Formula & Space group & Case & Functional & Remark & Result & expt. \\
\hline
rhombohedral Hg1 P2 & R3m & - & rev-vdW-DF2 & - & theoretical smallest direct gap 0.917 eV & - \\
PbO2 & Pnma & - & TASK & doubtful: the gap is so narrow that the bands may be crossed or inverted & theoretical smallest direct gap 0.289 eV & - \\
monoclinic C10 Cl8 & P2$_{1}$/c & - & DSH & - & theoretical smallest direct gap 4.183 eV & - \\
monoclinic In2 O1 S5 Si2 & Cm & lattice parameters set to Al$_{2}$Si$_{2}$S$_{5}$O values & PBEsol & - & theoretical smallest direct gap 1.317 eV & - \\
rhombohedral Al3 Ga1 Mg2 O8 & R3m & under biaxial strain of +2.4% in the (10-10) plane, other dimensions fixed & HSE06 & - & theoretical smallest direct gap 4.925 eV; hole conductivity effective mass (directional harmonic mean) 1.521 m0; strain energy E$_{s}$ 15.00 meV atom⁻¹; average of the two in-plane principal stresses (tension taken as positive) 10.24 GPa & - \\
Ga3AlN3P & R3m & -1.5% biaxial strain in the (0001) plane, other dimensions held & evGW@r2SCAN & - & theoretical smallest direct gap 1.123 eV & - \\
rhombohedral Hf1 La2 O6 Pb1 & R3 & - & PBEsol & - & theoretical smallest direct gap 3.098 eV & - \\
gamma-Si$_{3}$N$_{4}$ & - & under uniaxial strain of -1.6% in the [110] direction & PBEsol & - & theoretical smallest direct gap 3.119 eV & unstrained Si3N4 (γ, spinel, Fd-3m): band gap 5.05 eV \\
triclinic Ga1 In3 O12 Y4 & P-1 & - & HSE06 & - & theoretical smallest direct gap 4.413 eV & - \\
C13H11Br2N2Sb & Cm & - & HSE06 & - & theoretical smallest direct gap 3.005 eV & - \\
4H-GaSe & - & [1-100]–[11-20] shear strain: +3% & HSE06+D3(BJ) & - & theoretical smallest direct gap 1.839 eV & GaSe (P63mc): band gap 3.5 eV (film, 1 layer, 77 K, scanning tunnelling spectroscopy) \\
hexagonal O3 Sc2 & P6$_{3}$/mmc & lattice parameters set to Ga$_{2}$O$_{3}$ values & PBEsol+SOC & - & theoretical smallest direct gap 3.362 eV & unstrained O3 Sc2 (Ia-3): band gap 5.7 eV \\